Computed values

We ran LDA on NiPt3Al4 (Im-3m) and found that its computed energy band gap is 0.00 eV.
When Ga3P2Sb (No. 119) is calculated with GW (G0W0@PBE), the computed energy band gap is 1.19 eV. In the lab, Ga3P2Sb (alloy, F-43m) shows a band gap of 1.65 eV (film).
We ran GGA-PBE on Hf2CB (No. 166) and found that its computed energy band gap is 0.00 eV.
When 6H-SiC (P63mc) (+2.4% biaxial strain in the (11-20) plane, other dimensions held) is calculated with HSE06@PBE, the computed energy band gap is 2.77 eV. In experiments on unstrained SiC (6H, P63mc), the band gap is 2.9 eV (298 K).
When zinc(II) selenide (+2% biaxial strain in (001), no Poisson relaxation) is calculated with r²SCAN, the computed energy band gap is 1.65 eV. When unstrained ZnSe (zincblende, F-43m) is measured, the band gap is 2.7 eV (298 K).
When GaBAs2 (R3m) (-2.25% biaxial strain in the (0001) plane) is calculated with PBE0, the computed energy band gap is 1.40 eV.
We ran GW (G0W0@PBE) on rock-salt calcium sulphide (+2% uniaxial deformation along [001], cell otherwise fixed) and found that its computed energy band gap is 4.14 eV. In experiments on unstrained CaS (Fm-3m), the band gap is 4.4 eV (indirect).
We ran HSEsol on vacancy-ordered double perovskite cesium tin(IV) chloride and found that its computed energy band gap is 3.98 eV. Measurements on it find an optical gap of 4.4 eV (cubic vacancy-ordered perovskite, powder, optical absorption).
When half-Heusler ScNiSb (+2.25% biaxial strain in (001), no Poisson relaxation) is calculated with HSE, the computed energy band gap is 0.29 eV. As measured, unstrained ScNiSb (F-43m) has a band gap of 0.38 eV (Arrhenius fit of resistivity).
When L21 HfNi2Ga is calculated with r2SCAN+rVV10, the computed energy band gap is 0.00 eV.
When β′-MgAg ((001)-plane biaxial strain: +4.5%) is calculated with LDA, the computed energy band gap is 0.00 eV. Experiment gives unstrained MgAg (Pm-3m) a band gap of 0 eV (metallic, no gap).
We ran GGA-PBEsol on ScAlN2 (P4/nmm) (+0.8% biaxial strain in the (001) plane) and found that its computed energy band gap is 0.15 eV.
When ordered Sc0.75Al0.25N (No. 139) ((001)-plane biaxial strain: -0.5%) is calculated with optB88-vdW, the computed energy band gap is 0.38 eV.
We ran GW (G0W0@PBE) on BeCdSSe (P3m1) (-0.75% biaxial strain in the (0001) plane) and found that its computed energy band gap is 1.95 eV.
When gallium(III) arsenide (-4.5% biaxial strain in (001), no Poisson relaxation) is calculated with GW (G0W0@PBE), the computed energy band gap is 1.40 eV. When unstrained GaAs (cubic, F-43m) is measured, the band gap is 1.35 eV.
We ran HSE06@PBE on B1 rubidium fluoride and found that its computed energy band gap is 7.82 eV. In experiments on it, the band gap is 10.3 eV.